Simulation summary

crystal  symmetry  case  expt.  functional  remark  result
La₂NiPtZn  Cm, No. 8  -  -  optPBE-vdW  -  volume 22 Å3/atom
AlB2-type NbB₂  P6/mmm, No. 191  shear strain of +2.4% between the [112̄0] and [0001] directions  -  DFT (r2SCAN)  -  wavenumber of the lowest-lying optical phonon at the Brillouin zone centre (negative if imaginary) 415.1 cm⁻¹
BaSrAu4Ag2Zn4  C2/m  -  -  PET-OMat-S (machine-learned potential)  -  G_VRH 19.50 GPa; Hill-averaged Young's modulus 52.66 GPa; maximum zone-centre vibrational frequency of the computational cell 167.0 cm⁻¹; ΔH_mix relative to SrAu₂AgZn₂ (P3̄m1) and BaAu₂AgZn₂ (P3̄m1) 3.822 meV/atom; Poisson's ratio (Voigt–Reuss–Hill average) 0.350; vL (polycrystal) 3.009 km s⁻¹
MoSSe  Pnma, No. 62  -  -  hybrid DFT (HSE06)  -  volume 17 Å3/atom
HfZr₃Ga₄  Cm, No. 8  -  -  DFT (PBEsol)  -  density of states within about 0.2 eV of the Fermi energy 0.581 states/eV per atom; G_VRH 75.31 GPa; Hill-averaged Young's modulus 188.6 GPa; Poisson's ratio (Voigt–Reuss–Hill average) 0.252; vL (polycrystal) 5.276 km s⁻¹; shear sound speed (polycrystalline) 3.038 km s⁻¹
2H-WTe₂  P6₃/mmc, No. 194  -  -  r2SCAN+rVV10  -  calculated direct gap Eg,dir 1.061 eV
Heusler TiCo₂Ga  -  +4.5% equibiaxial strain in (001), other strain components zero  -  SevenNet-l3i5 (machine-learned potential)  -  strain-induced change in total energy 49.63 meV/atom; mean in-plane stress (negative in compression) 12.71 GPa
BeZnTe₂  R3m, No. 160  (0001) biaxial strain, ε = +4.5%  -  DFT (LDA)  -  volume 26 Å3/atom
SiGe₃S₄Se₄  Imm2, No. 44  -  -  rVV10  -  G_VRH 7.84 GPa; Hill-averaged Young's modulus 20.88 GPa; maximum zone-centre vibrational frequency of the computational cell 498.9 cm⁻¹; ΔH_mix relative to SiSSe (Cmmm) and GeSSe (Cmmm) 1.756 meV/atom; Poisson's ratio (Voigt–Reuss–Hill average) 0.332
Au₅AgAl  P4/mmm, No. 123  -  -  DFT (r2SCAN)  -  volume 18 Å3/atom
TiTe₃  P4/mmm, No. 123  -  -  DFT (r2SCAN)  -  density 6.191 g cm⁻³; nearest-neighbor distance averaged over all atoms 3.059 Å; unit-cell parameter a 4.327 Å; unit-cell parameter c 6.170 Å; average distance from the Ti site to its 6 nearest neighbors 3.068 Å
Ir₆SiGe  I4̄2m, No. 121  uniaxially strained by +0.75% along [001]  -  PET-MAD-S 1.6 (machine-learned potential)  without LO-TO splitting  highest phonon wavenumber at q = 0 (without LO–TO splitting) 374 cm⁻¹
Ti₂ZnGe₃  Amm2, No. 38  (100) biaxial strain, ε = -1%  -  DFT (r2SCAN)  -  longest center-to-vertex distance in the Ti coordination polyhedron 3.219 Å; strain component in the direction normal to (100) 0.704 %
BaSrTe₂O₈  R3̄, No. 148  -  -  hybrid DFT (HSE06)  -  volume 17 Å3/atom
NbAu  P2₁/m, No. 11  -  -  DFT (r2SCAN)  -  average distance from the Nb site to its 12 nearest neighbors 2.935 Å
ZnGa₆SiN₈  P4̄2m, No. 111  -  -  DFT (PBEsol)  -  elastic modulus C33 268.6 GPa; elastic modulus C44 148.1 GPa; Poisson's ratio (Voigt–Reuss–Hill average) 0.267; vL (polycrystal) 7.560 km s⁻¹; shear sound speed (polycrystalline) 4.260 km s⁻¹; elastic-constant Debye temperature TD 632.2 K
monoclinic Cu₂SiS₃  -  uniaxially strained by +3.6% along [001]  unstrained Cu2SiS3 (Cc): band gap 2.56 eV (powder)  LDA (VWN)  -  calculated bandgap 0.9 eV
BaCaZnBi₂  Cmc2₁, No. 36  -  -  DFT (r2SCAN)  -  ΔHf -0.9 eV/atom
B2NP  P-4m2  at 2 GPa  -  DFT (PBEsol)  without LO-TO splitting  highest phonon wavenumber at q = 0 (without LO–TO splitting) 982 cm⁻¹
BaSnO₃  C2/m, No. 12  -  -  rVV10  -  ΔHf -2.2 eV/atom
Al₅P₃As₂  R3m, No. 160  +2.4% equibiaxial strain in (0001), other strain components zero  -  PET-OMat-S (machine-learned potential)  -  strain-induced change in total energy 13.96 meV/atom; mean in-plane stress (negative in compression) 4.060 GPa
Pt2AuCu  P4/mmm  -  -  hybrid DFT (HSE06)  -  density of states within about 0.2 eV of the Fermi energy 0.547 states/eV per atom; mean Fermi speed 5.436 10⁵ m/s
TeSe₃O  P1, No. 1  (010) biaxial strain, ε = -1%  -  r2SCAN+D3(BJ)-ATM  -  strain-induced change in total energy 0.371 meV/atom; mean in-plane stress (negative in compression) -0.225 GPa
In₅GaAl₂O₁₂  P1, No. 1  (100) biaxial strain, ε = +2%  -  DFT (r2SCAN)  doubtful: the result may have an error that comes from the set-up or the analysis  longest center-to-vertex distance in the O coordination polyhedron 2.336 Å